crystal; symmetry; case; method; remark; result; experiment
rock-salt BaS; Fm-3m; (110) surface, 4.4 Å film; WC; -; theoretical direct gap E_g,dir 2.573 eV; bulk BaS (NaCl type, Fm-3m): smallest direct gap 3.94 eV (single crystal, 2 K, direct gap at X point)
Ag; Fm3̄m; -; EAM (force field); -; average volume per atom 17.1 Å3/atom; volume 17.06 Å³/atom (diffraction)
C14 TaCr₂(101̄0) surface; -; 8.4 Å film; r²SCAN; doubtful; electronic DOS in a window of about ±0.2 eV centered on the Fermi energy 1.159 states/eV per atom; -
Rh₂Sn; Pnma; In_Sn center, 12.5% In; GGA-PBEsol; -; "unit cell dimension a 5.509 Å; lattice parameter b 4.186 Å; c-axis lattice parameter 8.047 Å; mean distance between the dopant and its 10 nearest neighbours 2.751 Å; change in cell volume per atom -0.147 %"; -